First-principles data

rhombohedral Mg₄ZnS₅ (R3m, #160) | r2SCAN | ΔHf: -1.5 eV per atom
tetragonal Ti₄MoCu₃ (P4mm, #99) | r2SCAN | ΔHf: 0.0 eV per atom
rhombohedral KNCO (R3m, #160) | MACE-MPA-0 (machine-learned potential) | ΔHf: -1.1 eV per atom
SbAsSSe2 (C2/m) | rev-vdW-DF2 | ΔHf: -0.2 eV per atom
rhombohedral magnesium germanium nitride (R3̄m, #166) | RPA@r²SCAN | ΔHf: 0.1 eV per atom
tetragonal AuCu₅In₂ (I4/mmm, #139) | MACE-MPA-0 (machine-learned potential) | ΔHf: 0.0 eV per atom
orthorhombic ZrAgPdAu (Pmmm, #47) | r2SCAN | ΔHf: -0.3 eV per atom
tetragonal TiNb₂Fe₂Pd (I4mm, #107) | MACE-MPA-0 (machine-learned potential) | ΔHf: -0.2 eV per atom
monoclinic TaW₃ (P2/m, #10) | optB88-vdW | ΔHf: -0.1 eV per atom
trigonal ZrTi₃N₂S₂ (P3m1, #156) | revTPSS | ΔHf: -1.7 eV per atom
tetragonal Hf₃Ir₂Cu (P4/mmm, #123) | LAK (remark: doubtful: it includes the strain energy of another functional's geometry) | ΔHf: -0.8 eV per atom
SrCaTiPtO6 (I-4) | SCAN+rVV10 | ΔHf: -2.7 eV per atom
tetragonal gallium(III) nitride (P4₂/mnm, #136) | LDA | ΔHf: -0.6 eV per atom [experimental value: GaN (P63mc): formation enthalpy -130 kJ/mol (a quantity whose measured values have been debated)]
TaNi2Al (Fm-3m) | WC | ΔHf: -0.5 eV per atom
cubic CaMgGe (F4̄3m, #216) | PET-OMat-S (machine-learned potential) | ΔHf: -0.5 eV per atom
monoclinic La₄Pt₄I₃Br (Cm, #8) | rVV10 | ΔHf: -1.5 eV per atom